Simulation summary

* γ-InSe (space group R3m, rhombohedral), In-site Zn (site 2 of 2), 1 in 14: PBE+D3(BJ) calculated largest energy gap near the Fermi level 0.203 eV, calculated energy separation between the highest filled and lowest empty states 0.000 eV [lab value: undoped InSe (layered bulk crystal, polytype not specified, R3m): band gap = 1.35 eV (optical transmission)]
* Al1 Ga2 N4 Sc1 (space group P4̄2m, tetragonal), neutral Sc on the Al site, 32-atom cell: DFT (PBE) calculated largest energy gap near the Fermi level 2.380 eV, calculated energy separation between the highest filled and lowest empty states 2.380 eV
* Al1 Ga1 Na2 O4 (space group C2/m, monoclinic), neutral vacancy on the O sublattice (next to 2 Al and 1 Ga), 32-atom cell: DFT (PBEsol) calculated largest energy gap near the Fermi level 2.581 eV, calculated energy separation between the highest filled and lowest empty states 2.581 eV
* ordered SnS₁.₂₅Se₀.₇₅ (space group R3m, rhombohedral), neutral S on the Sn site (next to 3 S and 3 Se), 24-atom cell: AM05 calculated largest energy gap near the Fermi level 0.674 eV, calculated energy separation between the highest filled and lowest empty states 0.674 eV [lab value: undoped SnS1.25Se0.75 (alloy, P-3m1): optical gap = 1.71 eV (300 K, piezoreflectance)]
* B3 N1 P2 (space group Cmc2₁, orthorhombic), N-site O, 1 in 8: DFT (PBEsol) calculated largest energy gap near the Fermi level 1.023 eV, calculated energy separation between the highest filled and lowest empty states 0.000 eV
* InAlPAs (space group P3m1), neutral As vacancy (site 3 of 3), 36-atom cell: hybrid DFT (HSE06) (remark: doubtful: differences from other cells or methods may come from unequal k-meshes, smearings or other settings) calculated largest energy gap near the Fermi level 0.393 eV, net μ_spin per cell 1 Bohr magnetons, max. atomic spin moment ms 0.077 Bohr magnetons
* moissanite-6H (SiC), neutral vacancy on the C sublattice (site 3 of 3), 48-atom cell: DFT (PBEsol) calculated largest energy gap near the Fermi level 0.562 eV, calculated energy separation between the highest filled and lowest empty states 0.071 eV [lab value: undoped SiC (6H, P63mc): band gap = 2.9 eV]
* ordered Mg₀.₂Zn₀.₈O (space group R3m, rhombohedral), Zn-site Mn (site 4 of 4), 1 in 12: DFT-LDA (remark: doubtful) calculated largest energy gap near the Fermi level 0.469 eV [lab value: Mg0.2Zn0.8O (wurtzite, P63mc): band gap = 3.58 eV (film, 300 K, UV-Vis transmittance and reflectance)]
* ordered In₀.₇₅Ga₀.₂₅P (space group P4̄3m, cubic), neutral In on the Ga site, 32-atom cell: DFT (PBE) calculated largest energy gap near the Fermi level 0.656 eV, calculated energy separation between the highest filled and lowest empty states 0.656 eV [lab value: In0.75Ga0.25P (P63mc): band gap = 1.6 eV (nanostructure, 10 K, photoluminescence assigned to band-to-band emission)]
* O1 Zn1 (space group Imm2, orthorhombic), O-site N, under -4.5% of biaxial strain in the (110) plane, 6.25% N: mBJ calculated largest energy gap near the Fermi level 2.237 eV, calculated energy separation between the highest filled and lowest empty states 0.000 eV [lab value: undoped O1 Zn1 (phase not stated): band gap = 3.37 eV (bulk literature value)]
* Th2SiGeO8 (space group I-4m2): r2SCAN+D3(BJ)-ATM calculated largest energy gap near the Fermi level 5.122 eV, calculated energy separation between the highest filled and lowest empty states 5.122 eV
* ordered In₀.₅Ga₀.₅N (space group Pmc2₁, orthorhombic): PBE+D3 calculated largest energy gap near the Fermi level 0.402 eV, calculated energy separation between the highest filled and lowest empty states 0.402 eV [lab value: In0.5Ga0.5N (alloy, wurtzite, P63mc): band gap = 1.75 eV (film, 295 K, optical absorption)]
* Bi1 Sb1 Te3, neutral Te on the Bi site in a sheet, 35-atom cell: HSE03 calculated largest energy gap near the Fermi level 0.743 eV, calculated energy separation between the highest filled and lowest empty states 0.000 eV, net μ_spin per cell 1 Bohr magnetons, max. atomic spin moment ms 0.077 Bohr magnetons
* SnSi2O6 (space group C2): PBE+D3(BJ) calculated largest energy gap near the Fermi level 3.259 eV, calculated energy separation between the highest filled and lowest empty states 3.259 eV
* calcite-type AlBO₃: HSE06@PBE calculated largest energy gap near the Fermi level 8.079 eV, calculated energy separation between the highest filled and lowest empty states 8.079 eV
* ordered Hf₀.₅Zr₀.₅Br₄ (space group P2, monoclinic), neutral Br self-interstitial, 30-atom cell: HSE06@PBE calculated largest energy gap near the Fermi level 2.012 eV, calculated energy separation between the highest filled and lowest empty states 1.408 eV, net μ_spin per cell 1 Bohr magnetons, max. atomic spin moment ms 0.306 Bohr magnetons
* ordered In₀.₂₅Ga₀.₇₅Se (space group P3m1, trigonal), neutral vacancy on the Se sublattice (site 2 of 4), 32-atom cell: PBE+D3(BJ) calculated largest energy gap near the Fermi level 0.367 eV, calculated energy separation between the highest filled and lowest empty states 0.301 eV
* GaAl2N3 (space group P3m1), Si substituting for Al (site 2 of 2), 1 in 8: hybrid DFT (HSE06) calculated largest energy gap near the Fermi level 3.845 eV, calculated energy separation between the highest filled and lowest empty states 0.000 eV [lab value: GaAl2N3 (alloy, P63mc): band gap = 4.87 eV (film, optical transmittance and reflectance)]
* Be1 S2 Te1 Zn2 (space group Imm2, orthorhombic): PBE+D3(BJ) calculated largest energy gap near the Fermi level 1.307 eV, calculated energy separation between the highest filled and lowest empty states 1.307 eV
* Al2 In1 O6 Sc1 (space group P3̄m1, trigonal): BLYP calculated largest energy gap near the Fermi level 2.584 eV, calculated energy separation between the highest filled and lowest empty states 2.584 eV
* Hf3ZrO8 (space group P1), neutral Hf vacancy (site 1 of 3), 24-atom cell: hybrid DFT (HSE06) calculated largest energy gap near the Fermi level 2.935 eV, calculated energy separation between the highest filled and lowest empty states 0.400 eV, net μ_spin per cell 4 Bohr magnetons, max. atomic spin moment ms 0.773 Bohr magnetons
* laurite (RuS₂): HSE06@PBE calculated largest energy gap near the Fermi level 1.689 eV, calculated energy separation between the highest filled and lowest empty states 1.689 eV [lab value: band gap = 1.3 eV (pyrite, indirect, approximate, optical absorption)]
* S1 Sb2 Te2, 2D form: HSEsol calculated largest energy gap near the Fermi level 1.328 eV, calculated energy separation between the highest filled and lowest empty states 1.328 eV
* Be2Al3GaO8 (space group Pm): DFT (r2SCAN) calculated largest energy gap near the Fermi level 4.386 eV, calculated energy separation between the highest filled and lowest empty states 4.386 eV